ordered Mg0.5Zn0.5O in Cm was studied in PBE, where its bulk modulus equals 122 GPa.

Within PET-OMat-S (machine-learned potential), Ba2Cu3O8Y in P4/mmm (+0.75% biaxial strain in the (100) plane) is found to have an energy relative to the unstrained cell of 0.701 meV/atom and a mean in-plane stress, positive in tension of 1.193 GPa.

Si2SrY2 in P4mm (+2% uniaxial strain along [001], other dimensions held) was studied in B3LYP, where its calculated band gap equals 1.08 eV.

Within PET-OMAD-S (machine-learned potential), MoN2Zr in P-6m2 (-0.5% biaxial strain in the (0001) plane) (remark: without LO-TO splitting) is found to have a highest zone-center phonon of 583 cm⁻¹.

AuAgBr2 in R3m was studied in PBEsol (remark: doubtful), where its mean distance to the nearest neighbour equals 2.613 Å and its lattice constant c equals 20.37 Å.

Within WC, Ag2Nb2O3Se3 in R3 (on the lattice of Na2Nb2O3Se3) is found to have a calculated band gap of 0.00 eV.

Within PBEsol, O2Si in P6_222 (remark: doubtful) is found to have a hole mass (harmonic mean over directions) of 2.812 m_e.

TiNbGe2Si2 in F222 (-1% uniaxial strain along [010]) was studied in PBEsol, where its calculated band gap equals 0.00 eV.

Within WC, 3R-AlCuO2 (-0.8% biaxial strain in the (0001) plane) is found to have a calculated band gap of 1.92 eV.

Ag2Cl5Na3 in C2/m was studied in HSE06@PBE, where its calculated band gap equals 3.99 eV.

Within PBEsol, AlIn2O6Sc in R3 (-2.4% biaxial strain in the (0001) plane) is found to have a strain normal to the (0001) plane of 2.271 %.

Within WC, a sheet of Cl2Pb (+4.5% biaxial strain in its plane) is found to have an energy relative to the unstrained cell of 14.09 meV/atom and a mean in-plane stress, positive in tension of 0.891 N/m.

Within PBEsol, NiSi4Ti in R-3m (-4.5% uniaxial strain along [1-100]) is found to have a volume of 14.2 Å³ per atom.

A sheet of ClScTe was studied in PBE, where its lowest optical phonon at the zone centre (negative if imaginary) equals 118.0 cm⁻¹.

B2BaGa2 in I4/mmm was studied in PBE (remark: doubtful), where its lattice constant c equals 11.43 Å.

CaHf2O6Sr in Amm2 was studied in r2SCAN, where its formation energy equals -3.71 eV per atom.

Ge2IrMo in P2_1 (-2.4% biaxial strain in the (001) plane, other dimensions held) was studied in PW91, where its density of states within about 0.2 eV of the Fermi level equals 0.603 states/eV per atom.

A sheet of InOCl was studied in PBE+D3(BJ), where its calculated smallest direct gap equals 2.776 eV.

When unstrained MgO (rocksalt, Fm-3m) is measured, the highest zone-centre phonon is 396 cm⁻¹ (single crystal, 300 K, infrared spectroscopic ellipsometry). Within rigid-ion Morse (force field), B4 MgO (+2.25% shear strain between [1-100] and [11-20]) (remark: without LO-TO splitting) is found to have a highest zone-center phonon of 611 cm⁻¹.

Within PBEsol, Fe3NiPt2 in P4/mmm (remark: not the ground state) is found to have a formation energy of -0.02 eV per atom.

AlO4ScZn in R3m (-1% biaxial strain in the (0001) plane) was studied in MACE-MPA-0 (machine-learned potential), where its volume equals 11.0 Å³ per atom.

Within PBEsol, W3ZrSe8 in Pmm2 (+1% uniaxial strain along [001]) is found to have a density of states within about 0.4 eV of the Fermi level of 0.319 states/eV per atom.

Within SevenNet-l3i5 (machine-learned potential), BLiS2 in P3m1 is found to have a volume of 15.0 Å³ per atom.

IrMnTi2 in P4/mmm was studied in PBE, where its elastic constant C44 equals 79.49 GPa, its Poisson's ratio (Hill average) equals 0.295, its longitudinal speed of sound in a polycrystal equals 5.837 km/s, its transverse speed of sound in a polycrystal equals 3.149 km/s and its elastic Debye temperature equals 433.7 K.